DFT results

Experiment gives undoped YVO4 (I41/amd) a band gap of 3.5 eV (host of activated phosphor). Calculations on Ga substituting for V in YVO4 (space group I41/amd) (1 in 8) with hybrid DFT (HSE06) yield a computed widest gap near the Fermi level of 3.049 eV, a computed gap between filled and empty levels of 0.435 eV, a net spin moment of the cell of 2 μB and a largest spin moment on one atom of 0.425 μB.
With DFT (r2SCAN), we obtain for a neutral Cd antisite on the Sn site (Cd_Sn) in Cd3SnTe4 (space group I-42m) (periodic cell with 32 atoms) a computed widest gap near the Fermi level of 0.686 eV and a computed gap between filled and empty levels of 0.686 eV.
When undoped HgO (Pnma) is measured, the band gap is 2.19 eV (powder, photoconductivity). Calculations on a Cd atom occupying a Hg lattice site (Cd_Hg) in orthorhombic HgO (1 out of 16) with HSE06+D3(BJ) yield a computed widest gap near the Fermi level of 2.191 eV and a computed gap between filled and empty levels of 2.191 eV.
Calculations on a Sr atom occupying a Rb lattice site (Sr_Rb) (12-fold site) in Rb3CrH6 (space group Fm-3m) (1 out of 12) with DSH (remark: doubtful: the k-mesh, or the interpolation on it, may be too coarse) yield a computed widest gap near the Fermi level of 4.577 eV.
Measurements on undoped GaSe (P63/mmc) find a band gap of 2.0 eV. Calculations on a Fe atom occupying a Ga lattice site (Fe_Ga) in 2H β-GaSe (1 out of 16) with HSE12 (remark: doubtful) yield a computed widest gap near the Fermi level of 0.811 eV.
Calculations on Cd4HgZnTe6 (space group Cm) with hybrid DFT (HSE06) yield a computed widest gap near the Fermi level of 1.206 eV and a computed gap between filled and empty levels of 1.206 eV.
With DFT (r2SCAN), we obtain for CoS2Cl2 (space group C2/m) a computed widest gap near the Fermi level of 0.640 eV and a computed gap between filled and empty levels of 0.640 eV.
Calculations on a K atom occupying a Na lattice site (K_Na) in NaBH3 (space group P-1) (1 out of 12) with PBEsol+D3(BJ) yield a computed widest gap near the Fermi level of 4.556 eV and a computed gap between filled and empty levels of 4.556 eV.
Calculations on Y3Sc5N8 (space group C2/m) with hybrid DFT (HSE06) yield a computed widest gap near the Fermi level of 0.968 eV and a computed gap between filled and empty levels of 0.968 eV.
Experimentally, undoped CdTiO3 (phase not stated) has a band gap of 2.8 eV. Calculations on a Zn atom occupying a Cd lattice site (Zn_Cd) (site 1 of 2) in CdTiO3 (space group Pmc21) (1 out of 8) with DD-RSH-CAM yield a computed widest gap near the Fermi level of 4.893 eV and a computed gap between filled and empty levels of 4.893 eV.
Calculations on a neutral S vacancy (V_S) (site 1 of 5) in ordered Hf0.8Ti0.2S2 (space group P-3m1) (periodic cell with 45 atoms) with DFT (LDA) yield a computed widest gap near the Fermi level of 0.255 eV and a computed gap between filled and empty levels of 0.000 eV.
Measurements on undoped LaGaO3 (Pnma) find a band gap of 4.4 eV. With DD-r2SCANH, we obtain for a Sc atom occupying a Ga lattice site (Sc_Ga) in rhombohedral LaGaO3 (space group R-3c) (1 out of 6) a computed widest gap near the Fermi level of 6.462 eV and a computed gap between filled and empty levels of 6.462 eV.
Calculations on a Sc atom occupying a Ba lattice site (Sc_Ba) in hexagonal perovskite BaNiO3 (1 out of 6) with r2SCANh yield a computed widest gap near the Fermi level of 2.514 eV, a computed gap between filled and empty levels of 2.514 eV, a net spin moment of the cell of 1 μB and a largest spin moment on one atom of 0.902 μB.
Calculations on Ge9Si5 (space group Imm2) with BLYP yield a computed widest gap near the Fermi level of 0.539 eV and a computed gap between filled and empty levels of 0.539 eV.
Calculations on KTlTe2 (space group I4/mcm) with r2SCAN0 yield a computed widest gap near the Fermi level of 1.654 eV and a computed gap between filled and empty levels of 1.654 eV.
With HISS, we obtain for LiRuBi2O6 (space group P21/c) (remark: not the ground state) a computed widest gap near the Fermi level of 1.746 eV, a computed gap between filled and empty levels of 1.746 eV and a largest spin moment on one atom of 1.897 μB.